Calculated properties

Q: What does BEEF-vdW give for LiAgMoO4 (I-4)?
A: The calculated smallest direct gap is 3.275 eV.

Q: What does r2SCAN meta-GGA give for CdAl2SeTe3 (P1, #1) (uniaxially strained by +1.5% along [010])?
A: The longest distance from Te to its first shell of neighbours is 2.848 Å and the mean transverse strain is -0.466 %.

Q: What does HISS give for CuAgGa2Se2Te2 (P1, #1)?
A: The calculated smallest direct gap is 1.741 eV and the hole mass (harmonic mean over directions) is 0.281 m_e.

Q: What does GGA-PBEsol give for LaPt2In2B (P4/mmm)?
A: The calculated band gap is 0.00 eV.

Q: What does HSE06+BSE give for GaAlN2 (P3m1, #156) (+1.2% (10-10) biaxial strain)?
A: The refractive index at 589 nm with excitons is 2.331.

Q: What does r2SCAN meta-GGA give for Rb3K2AgO2Te (P-4m2, #115)?
A: The energy of formation is -1.12 eV/atom.

Q: What does HSE06 hybrid DFT give for fcc Au (uniaxial ε_[001] = +3%, ε_⊥ = 0)?
A: The density of states within about 0.2 eV of the Fermi level is 0.239 states/eV per atom, the mean Fermi velocity is 16.21 10⁵ m/s, the energy relative to the unstrained cell is 7.869 meV/atom and the uniaxial stress, positive in tension is 4.375 GPa.

Q: What does HSE06 hybrid DFT give for γ-Ni2SiO4 (-0.8% (110) biaxial strain) (remark: without LO-TO splitting)?
A: The top optical phonon is 855 cm-1.
In experiments on unstrained Ni2SiO4 (spinel, Fd-3m), the highest zone-centre phonon is 849 cm⁻¹ (Raman).